[HSEsol] strontium dihydride (SrH2) (space group R-3m, No. 166): formation energy per atom = -0.57 eV atom⁻¹ [experimental value: SrH2 (distorted PbCl2 type, Pnma): formation enthalpy -0.611 eV/atom]
[r2SCAN+rVV10] CuCr2Se4 (space group C2/m): largest atom-resolved magnetic moment = 2.84 μ_B, volume magnetization μ_0M = 0.47 T, absolute DOS spin polarization at E_F = 44 %, energy of the lowest non-ferromagnetic order relative to the ferromagnetic state = 12 meV per magnetic atom [experimental value: CuCr2Se4 (Fd-3m): ordered moment 2.81 μB (for Cr, neutron diffraction), saturation moment per atom 0.7157 μB (single crystal, magnetization)]
[r2SCAN] tantalum(V) oxide (Ta2O5) (space group P6/mmm, No. 191): calculated bandgap energy = 2.98 eV [experimental value: Ta2O5 (phase not stated): band gap 3.85 eV (crystalline)]
[PBE] ScGa(BO3)2 (space group R-3, No. 148): formation energy per atom = -2.55 eV atom⁻¹
[r2SCAN] ordered RbMg0.5Cd0.5F3 (space group P4/mmm, No. 123): formation energy per atom = -3.11 eV atom⁻¹
[r2SCAN+rVV10] NaNi2As2 (space group I4/mmm, No. 139): volume per atom = 15.8 Å³/atom
[r2SCAN+U] ZnCo(SeO3)2 (space group P21): volume per atom = 14.9 Å³/atom
[PET-MAD] ThNi8BeSi4 (space group I4/mcm), temperature: 1600: average linear CTE (300–1600 K, MD with a universal MLIP) = 14.2 10⁻⁶/K, thermal expansion anisotropy (max − min over the cell axes) from 300 K to 1600 K in MD with a universal interatomic potential = 3.2 10⁻⁶/K
[r2SCAN] GdIr2Si (space group Cmcm, No. 63): volume per atom = 18.0 Å³/atom
[PBEsol] KAl2H7 (space group P4/mmm, No. 123): total magnetic moment per atom = 0.00 μ_B/atom
[r2SCAN] defect chalcopyrite ZnGa2S4 (space group I-4): calculated bandgap energy = 2.93 eV
[PBEsol+DMFT at 600 K, paramagnetic] lanthanum copper oxide (La2CuO4) (space group P4/nmm, No. 129), kelvin: 600: long-time local moment from DMFT = 0.8 μ_B, max. local √⟨m_z²⟩ (DMFT) = 0.92 μ_B